Calculated properties

With GLLB-SC, we obtain for α-beryllium chloride (space group Ibam, No. 72) (under biaxial strain of -2% in the (100) plane) a hole effective mass mh* harmonically averaged over directions of 3.185 m0.

Calculations on zincblende germanium carbide (under biaxial strain of +2% in the (001) plane) with GFN1-xTB (tight binding) yield a hole effective mass mh* harmonically averaged over directions of 0.466 m0, a total energy per atom referenced to zero strain of 8.653 meV/atom and a mean in-plane normal stress in the tension-positive convention of 5.470 GPa.

Calculations on Sr2HfTiO6 (space group I4/m, No. 87) (under biaxial strain of -0.5% in the (001) plane) with PBEsol (remark: doubtful) yield a hole effective mass mh* harmonically averaged over directions of 1.815 m0.

Calculations on KNaSbNbO6 (space group F-43m, No. 216) (under biaxial strain of +1.5% in the (110) plane) with mBJ (remark: doubtful) yield a hole effective mass mh* harmonically averaged over directions of 1.792 m0.

With r²SCAN, we obtain for SiO2 (silica) (space group P6422, No. 181) (remark: doubtful) a hole effective mass mh* harmonically averaged over directions of 2.960 m0.

With vdW-DF-cx, we obtain for K5CuSb2 (space group R-3m) (-2.4% biaxial strain in the (0001) plane) (remark: doubtful) a hole effective mass mh* harmonically averaged over directions of 1.123 m0.

With PBE+D3, we obtain for InGaS2 (space group Pm, No. 6) a hole effective mass mh* harmonically averaged over directions of 0.311 m0.

With PBE, we obtain for HgZn4S5 (space group I-4m2, No. 119) a hole effective mass mh* harmonically averaged over directions of 0.331 m0.

With PBE, we obtain for Mg2Zn3S4Se (space group R3m, No. 160) (under biaxial strain of +3% in the (0001) plane) a hole effective mass mh* harmonically averaged over directions of 0.433 m0.

Calculations on K2TaNbO6 (space group R3m) (-0.75% biaxial strain in the (0001) plane) with r²SCAN (remark: doubtful) yield a hole effective mass mh* harmonically averaged over directions of 1.434 m0.

Calculations on InGaScAlO6 (space group Cm, No. 8) with PBE (remark: doubtful) yield a hole effective mass mh* harmonically averaged over directions of 2.885 m0.

Calculations on antifluorite sodium selenide (space group Fm-3m, No. 225) (under biaxial strain of -1% in the (110) plane) with PBEsol+SOC yield a hole effective mass mh* harmonically averaged over directions of 0.761 m0.

With PBE, we obtain for Li2Co3TaO8 (space group R-3m, No. 166) (uniaxial strain ε = -1% along [0001]) a hole effective mass mh* harmonically averaged over directions of 2.678 m0.

With PW91, we obtain for Mg2CdZnO4 (space group P4/mmm) (remark: doubtful: the gap is so narrow that the bands may be inverted) a hole effective mass mh* harmonically averaged over directions of 0.668 m0.

Calculations on Mg5Se4Te (space group I-4m2, No. 119) with mBJ yield a hole effective mass mh* harmonically averaged over directions of 0.826 m0.

Calculations on zincblende cadmium telluride with PBE yield a hole effective mass mh* harmonically averaged over directions of 0.139 m0. Experimentally, it has a hole mass of 0.72 mₑ (of the heavy hole).

With mBJ, we obtain for Ag2TaNbO6 (space group R3) (remark: doubtful) a hole effective mass mh* harmonically averaged over directions of 2.237 m0.

Calculations on Bi2FeAlO6 (space group R3, No. 146) (under biaxial strain of -0.75% in the (0001) plane) with PBE (remark: doubtful) yield a hole effective mass mh* harmonically averaged over directions of 3.637 m0.

With PBEsol, we obtain for GeSiO4 (space group Cmmm, No. 65) (under biaxial strain of -1% in the (001) plane) a hole effective mass mh* harmonically averaged over directions of 1.222 m0, a total energy per atom referenced to zero strain of 2.806 meV/atom and a mean in-plane normal stress in the tension-positive convention of -4.786 GPa.

Calculations on SnSi4Ge5 (space group I-4) (+0.8% uniaxial strain along [001]) with LDA yield a hole effective mass mh* harmonically averaged over directions of 0.148 m0, a total energy per atom referenced to zero strain of 0.483 meV/atom and a uniaxial tensile stress (negative in compression) of 0.887 GPa.

With PBEsol, we obtain for YSc2InN4 (space group R3m, No. 160) a hole effective mass mh* harmonically averaged over directions of 0.406 m0.

Calculations on LiH2OI (space group Cmcm, No. 63) with PBEsol (remark: doubtful) yield a hole effective mass mh* harmonically averaged over directions of 0.770 m0.

Calculations on Sn3GeO8 (space group Cmmm, No. 65) (uniaxial strain ε = -1% along [001]) with PBE yield a hole effective mass mh* harmonically averaged over directions of 1.520 m0, a total energy per atom referenced to zero strain of 1.215 meV/atom and a uniaxial tensile stress (negative in compression) of -3.284 GPa.

With r²SCAN, we obtain for Rb2HgF4 (space group I4/mmm, No. 139) (at 0.5 gigapascals) a hole effective mass mh* harmonically averaged over directions of 0.843 m0.